{"compound": "tetragonal CsO2", "system": "-1% equibiaxial strain in (001)", "method": "r2SCAN", "remark": "without LO-TO splitting", "highest optical phonon frequency at Γ [1/cm]": 1207, "expt.": "unstrained CsO2 (I4/mmm): highest zone-centre phonon = 1137 cm⁻¹ (300 K, Raman)"}
{"compound": "Au6SnSb", "space_group": "Pmm2", "method": "PET-MAD-S 1.6 (machine-learned potential)", "remark": "without LO-TO splitting", "highest optical phonon frequency at Γ [1/cm]": 126}
{"compound": "W2MoSi6", "space_group": "C2/m", "system": "under biaxial strain of +1% in the (010) plane, other dimensions fixed", "method": "PBEsol", "remark": "without LO-TO splitting", "highest optical phonon frequency at Γ [1/cm]": 428}
{"compound": "CsNbO3", "space_group": "P4mm", "method": "MACE-MPA-0 (machine-learned potential)", "remark": "without LO-TO splitting", "highest optical phonon frequency at Γ [1/cm]": 812}
{"compound": "Al2PBi", "space_group": "R-3m", "system": "in the unit cell of Al2PSb", "method": "revPBE+D3(BJ)", "remark": "without LO-TO splitting", "highest optical phonon frequency at Γ [1/cm]": 330}
{"compound": "w-BN", "space_group": "P63mc", "system": "[0001] axis strained by +2%, remaining dimensions unchanged", "method": "PBEsol", "remark": "without LO-TO splitting", "highest optical phonon frequency at Γ [1/cm]": 1101, "expt.": "unstrained BN (hexagonal, AA' stacking, P63/mmc): highest zone-centre phonon = 1367 cm⁻¹ (infrared spectroscopy)"}
{"compound": "LuSbO4", "space_group": "P21212", "method": "PBE", "remark": "without LO-TO splitting", "highest optical phonon frequency at Γ [1/cm]": 682}
{"compound": "ZrSe2", "space_group": "P-3m1", "method": "PBE+D3(BJ)", "remark": "without LO-TO splitting", "highest optical phonon frequency at Γ [1/cm]": 250}